With SOGGA, we obtain for Ta₂NbSiC₄(112̄0) surface in No. 156 (6.6 Å thick) a near-Fermi-level density of states (DOS, window half-width ≈ 0.2 eV) of 0.407 states/eV per atom. Calculations on PdNi₃(112̄0) surface in No. 166 (3.9 Å thick) with PET-OMat-S (machine-learned potential) yield a surface energy σ of 1.96 J/m2. Experimentally, TaS2 (Fmm2) has a volume of 35.06 Å³/atom (diffraction). With r2SCAN+D3(BJ), we obtain for 1T-TaS2 in P-3m1 a mean atomic volume of 19.4 Å³ per atom. Calculations on the (100) surface of Mg2AgAlS4 in I-42m (8.5 Å film) with GGA-PBEsol yield a surface energy σ of 0.90 J/m2. Calculations on TiCoAgAl in No. 99 with GGA-PBEsol yield a near-Fermi-level density of states (DOS, window half-width ≈ 0.2 eV) of 0.889 states/eV per atom, a ⟨vF⟩ of 2.481 10⁵ m/s, a G_Hill of 55.46 GPa, an E_VRH of 147.6 GPa, a C11 of 195.5 GPa and a C12 of 118.3 GPa. Calculations on a neutral Si interstitial in Y3NiIn3Si2 in P31m (27-atom cell, from the pure elements) with r2SCAN meta-GGA yield a defect formation enthalpy ΔHf of 2.56 eV. Calculations on a Va_Te⁰ center (next to 3 Pb and 3 Sr) in SrPb₂Te₃ in No. 164 (supercell size: 24 atoms) with evGW0@PBEsol yield a calculated width of the largest electronic gap close to EF of 1.016 eV and a calculated energy gap between occupied and unoccupied states of 1.016 eV. Calculations on Cs₂SiH₂F₄ in No. 12 with r2SCAN meta-GGA yield a me* of 0.75 mₑ. Calculations on a neutral O interstitial in Fe4CoAl5 in P4/mmm (40-atom cell) with r2SCAN+rVV10 (remark: doubtful) yield a near-Fermi-level density of states (DOS, window half-width ≈ 0.4 eV) of 0.504 states/eV per atom, a spin polarization near the Fermi level of -50.88 %, a total spin magnetic moment of the cell of 16.1 μ_B and a max. atomic spin moment ms of 2.210 μ_B. Calculations on Cs₂AuBi in No. 63 with HSE06 hybrid DFT yield a calculated width of the largest electronic gap close to EF of 1.524 eV and a calculated energy gap between occupied and unoccupied states of 1.524 eV. With r2SCAN meta-GGA, we obtain for Co₇Al₁₂ in No. 2 a near-Fermi-level density of states (DOS, window half-width ≈ 0.4 eV) of 0.556 states/eV per atom. With HSE06 hybrid DFT, we obtain for a Va_In⁰ center in AuAgIn in No. 107 (27-atom simulation cell, with respect to the elemental phases) (remark: doubtful: it includes the strain energy of another functional's geometry) a defect formation enthalpy ΔHf of 0.76 eV. With HISS, we obtain for a Va_Mg⁰ center (next to 4 Mg and 12 Zn) in Mg₃ScZn₈ in No. 156 (supercell size: 36 atoms) a near-Fermi-level density of states (DOS, window half-width ≈ 0.4 eV) of 0.287 states/eV per atom. With HSE12s, we obtain for a sheet of InSiS3 in P-31m (3 layers) a calculated lowest direct bandgap of 2.876 eV. Calculations on a neutral Ge vacancy (4-fold site) in Sr2Pt4NiGe3 in P-4m2 (30-atom cell) with HSE06 hybrid DFT yield a near-Fermi-level density of states (DOS, window half-width ≈ 0.4 eV) of 0.455 states/eV per atom. Calculations on PtTa2Te6 in P-1 with r2SCAN+D3(BJ) yield a mean atomic volume of 27.1 Å³ per atom. With SevenNet-0 (machine-learned potential), we obtain for an As_Al center (6-fold site) in Cu₂Al₃ in No. 164 (1 of 18 replaced) an energy of substitution of 1.20 eV. With WC, we obtain for Au₇Ag₃ in No. 12 a near-Fermi-level density of states (DOS, window half-width ≈ 0.4 eV) of 0.270 states/eV per atom. Calculations on a Va_Co⁰ center (site 2 of 4) in ordered Ta₀.₂₅Nb₀.₇₅Co₂ in No. 156 (36-atom simulation cell, with respect to the elemental phases) with PET-OMat-S (machine-learned potential) yield a defect formation enthalpy ΔHf of 1.91 eV. Calculations on a Va_In⁰ center (site 4 of 8) in In₈Te₃Se₄S in No. 156 (48-atom simulation cell, with respect to the elemental phases) with rVV10 yield a defect formation enthalpy ΔHf of 2.48 eV. With HISS, we obtain for a Mg_Ag center in Ca₃Pd₂Ag in No. 123 (1 of 4 replaced) a near-Fermi-level density of states (DOS, window half-width ≈ 0.4 eV) of 0.322 states/eV per atom. With SCAN+rVV10, we obtain for a neutral Cd vacancy (site 2 of 5) in Cd5Hg2Se7 in P1 (28-atom cell, from the pure elements) (remark: doubtful: it includes the strain energy of another functional's geometry) a defect formation enthalpy ΔHf of 3.46 eV. With SG4, we obtain for a Cu_Au center (8-fold site) in Y₂Au₃Zn₄Al in No. 21 (1 of 9 replaced) a near-Fermi-level density of states (DOS, window half-width ≈ 0.4 eV) of 0.471 states/eV per atom. With MACE-MPA-0 (machine-learned potential), we obtain for Sn₄Bi₂P(101̄1) surface in No. 166 (7.4 Å thick) a surface energy σ of 0.20 J/m2.